Simulation summary

In6NP4As (P3m1) / TM / mean atomic volume 24 Å³/atom
Pt4AuNi5 (P4/mmm) / GGA-PBEsol / mean atomic volume 13 Å³/atom
La2STeH2 (P-3m1), ε_[1-100] = +3%, uniaxial / PET-MAD-S 1.6+D3(BJ) (machine-learned potential) / mean atomic volume 21 Å³/atom
cyclohexasulfur (elemental sulfur), under biaxial strain of +1.5% in the (0001) plane / HSE06+D3 / mean atomic volume 27 Å³/atom; vs experimental value: unstrained S (R-3): volume = 24.10 Å³/atom (diffraction)
Pt3Cu4 (R3m) / EAM (force field) / mean atomic volume 13 Å³/atom
Ni5Cu4Ge2Sb (P3m1) / GGA-PBEsol (remark: doubtful: the cells may differ in a second way, such as a distortion that only some of them made, so their differences needn't come from the stated change) / mean atomic volume 12 Å³/atom
PbB2O3F2 (P31m) / SCAN+rVV10 / mean atomic volume 10 Å³/atom
C18H14N2S4 (P2_1/c), under biaxial strain of +1% in the (100) plane / HSE06+D3(BJ) / mean atomic volume 11 Å³/atom; vs experimental value: unstrained C18H14N2S4 (P21/c): volume = 11.28 Å³/atom (295 K, diffraction)
CsSrBi (P4/nmm), at 3 GPa / r²SCAN / mean atomic volume 44 Å³/atom
BaSrCrSnO6 (F-43m), under biaxial strain of +3% in the (001) plane / r²SCAN / mean atomic volume 13 Å³/atom
KAlSe2 (I4/mcm), under biaxial strain of +2.4% in the (001) plane / revTPSS / mean atomic volume 27 Å³/atom
Ti4ZnRh (P4/nmm), ε_[110] = +0.75%, uniaxial / r²SCAN / mean atomic volume 16 Å³/atom
Nb2Cr3Ru (R-3m) / r²SCAN / mean atomic volume 14 Å³/atom
ScPdSb2 (P4/nmm) / HSE / mean atomic volume 21 Å³/atom
La4PTe2O (P2/m) / r²SCAN / mean atomic volume 28 Å³/atom
wolframite-type NiMoO4 (P2/c), +0.8% uniaxial strain along [010] / HSE / mean atomic volume 11 Å³/atom
MoPt3Cu2 (P4/mmm), under biaxial strain of +1% in the (001) plane / r²SCAN / mean atomic volume 14 Å³/atom
PtFe6Ni7 (P4/mmm), at 3 GPa / GGA-PBEsol / mean atomic volume 11 Å³/atom
In5P4Sb (I-4m2) / GFN1-xTB (tight binding) / mean atomic volume 28 Å³/atom
B2PAs (R3m), under biaxial strain of -1.2% in the (10-10) plane / GGA-PBEsol / mean atomic volume 12 Å³/atom
CdZnSe2 (Pna21) / HSE / mean atomic volume 26 Å³/atom
LaPt4Al2 (I4/mmm) / MACE-MPA-0 (machine-learned potential) / mean atomic volume 18 Å³/atom
tetrafluorobenzene (C6H2F4) (P2_1/c), under 8 GPa pressure / rVV10 / mean atomic volume 9 Å³/atom; vs experimental value: C6H2F4 (P21/c) at ambient pressure: volume = 11.81 Å³/atom (173 K, diffraction)
TiZnAl (P6_3/mmc), ε_[1-100] = +2%, uniaxial / r²SCAN / mean atomic volume 15 Å³/atom